MACE-MPA-0 (machine-learned potential) run on CaH12O6Br2 [P321], -0.5% uniaxial strain along [0001] finished: volume = 11 Å³/atom [expt.: unstrained CaH12O6Br2 (P321): volume = 11.04 Å³/atom (diffraction)]
PBEsol run on α-NiS [P63/mmc], -2.4% biaxial strain in the (0001) plane finished: volume = 12 Å³/atom [expt.: unstrained NiS (P63/mmc): volume = 13.71 Å³/atom (300 K, diffraction)]
HSE06@PBE run on ZnAl2GeN4 [Pm], on the lattice of ZnAl2SnN4 finished: calculated smallest direct gap = 2.451 eV
PET-MAD-S 1.6 (machine-learned potential) run on ZrO2 [P42/nmc], at 6 GPa finished: volume = 11 Å³/atom [expt.: ZrO2 (P42/nmc) at ambient pressure: volume = 11.16 Å³/atom (diffraction)]
PBEsol run on Ni3Sn4 [C2/m], -0.8% biaxial strain in the (010) plane finished: lattice constant a = 12.00 Å, lattice constant b = 4.063 Å, lattice constant c = 5.138 Å, density = 8.944 g/cm³, mean distance to the nearest neighbour = 2.558 Å, shortest distance from Ni to its first shell of neighbours = 2.499 Å [expt.: Ni3Sn4 (C2/m): a = 12.214, b = 4.06, c = 5.219 Å (diffraction, on the paper's own axes); unstrained Ni3Sn4 (C2/m): density = 8.64 g/cm³]
r2SCAN+rVV10 run on rhenium hexachloride [R-3], -3% uniaxial strain along [0001] finished: magnetic moment = 0.1 μB/atom
HSE03 run on bismuth telluroiodide, atomically thin sheet, +1% biaxial strain in its plane (remark: doubtful) finished: electron affinity = 4.4 eV
PBE0 run on orthorhombic antimony(III) oxide [Pccn] finished: calculated band gap = 3.7 eV [expt.: optical gap = 3.3 eV (orthorhombic)]
PBEsol run on B5AlP4As2 [Cm] finished: bulk modulus = 138 GPa
PBE+D3(BJ) run on CuHFCl [R3m], +2% biaxial strain in the (0001) plane, other dimensions held (remark: doubtful) finished: hole mass (harmonic mean over directions) = 0.873 m_e
r2SCAN run on Cs2SnBrClI4 [I4mm], +3% biaxial strain in the (001) plane finished: lattice constant a = 8.479 Å, lattice constant c = 11.01 Å, density = 4.225 g/cm³, mean distance to the nearest neighbour = 3.028 Å, shortest distance from Br to its first shell of neighbours = 2.641 Å, longest distance from Br to its first shell of neighbours = 2.641 Å
GFN1-xTB (tight binding) run on ordered InAs0.5P0.5 [P-4m2] finished: lowest optical phonon at the zone centre (negative if imaginary) = 33.37 cm⁻¹
SevenNet-0 (machine-learned potential) run on BaLuAl4Ge4 [P2/m] finished: formation energy = -0.4 eV/atom
rev-vdW-DF2 run on h-BN [P63/mmc], +1.5% shear strain between [11-20] and [1-100] finished: electron effective mass = 0.52 m_e
rev-vdW-DF2 run on TaTiRu2Co2 [Imm2], -3% biaxial strain in the (010) plane finished: volume = 13 Å³/atom
LDA run on ordered W0.5Mo0.5S2, atomically thin sheet finished: electron affinity = 4.2 eV